Task: estimate the r2SCAN result for YScCTe in P63mc, no. 186.
Answer: density of states within about 0.2 eV of the Fermi level 0.157 states/eV per atom

Task: estimate the r2SCAN+D4 result for ordered Hg0.125Zn0.875Te in P3m1, no. 156 (remark: doubtful: it includes the strain energy of another functional's geometry).
Answer: formation energy -0.49 eV/atom

Q: What does PBEsol give for BeZn2S2Te in Imm2, no. 44?
A: The lowest optical phonon at the zone centre (negative if imaginary) is 73.70 cm⁻¹, the mean lattice thermal conductivity at 300 K is 18.88 W/(m K) and the mean lattice thermal conductivity at 300 K with a single isotope of each element is 20.14 W/(m K).

Task: estimate the MS-PBEl result for LuScTi4Co6 in I4/mmm, no. 139.
Answer: density of states within about 0.4 eV of the Fermi level 0.458 states/eV per atom, spin polarisation near the Fermi level 56.65 % and largest spin moment on one atom 1.248 μB

Task: estimate the HSE06 result for BaSn2Te3 in P-3m1.
Answer: calculated band gap 1.16 eV

Q: What does PET-OMat-S (machine-learned potential) give for Sn5GeSi3C in Cm, no. 8 ((001)-plane biaxial strain: -4.5%, cell clamped out of plane)?
A: The energy relative to the unstrained cell is 48.27 meV/atom and the mean in-plane stress, positive in tension is -7.428 GPa.

Q: What does r2SCAN+D3(BJ) give for In2Sb2Te3SSe2 in Pm, no. 6?
A: The mean distance from S to its 4 nearest neighbours is 2.810 Å and the mean distance from Te to its 4 nearest neighbours is 3.058 Å.

Task: estimate the TASK result for Cs2SnClBr5 in I4mm, no. 107.
Answer: mean electron effective mass 0.69 m_e

Q: What does PET-OMat-S (machine-learned potential) give for NaAg3TiS4 in P-43m?
A: The bulk modulus is 34 GPa.

Q: What does PBEsol give for Sc2InYN4 in P2/m, no. 10?
A: The elastic Debye temperature is 658.3 K.

When unstrained ZrO2 (tetragonal, P42/nmc) is measured, the highest zone-centre phonon is 648 cm⁻¹ (powder, Raman spectroscopy).
Task: estimate the PBEsol result for t-ZrO2 (uniaxial [100] strain of +2%) (remark: without LO-TO splitting).
Answer: highest zone-center phonon frequency 639 cm-1

Task: estimate the PBEsol result for TaNbMo in I4/mmm, no. 139.
Answer: longitudinal speed of sound in a polycrystal 5.095 km/s, transverse speed of sound in a polycrystal 2.442 km/s and elastic Debye temperature 319.7 K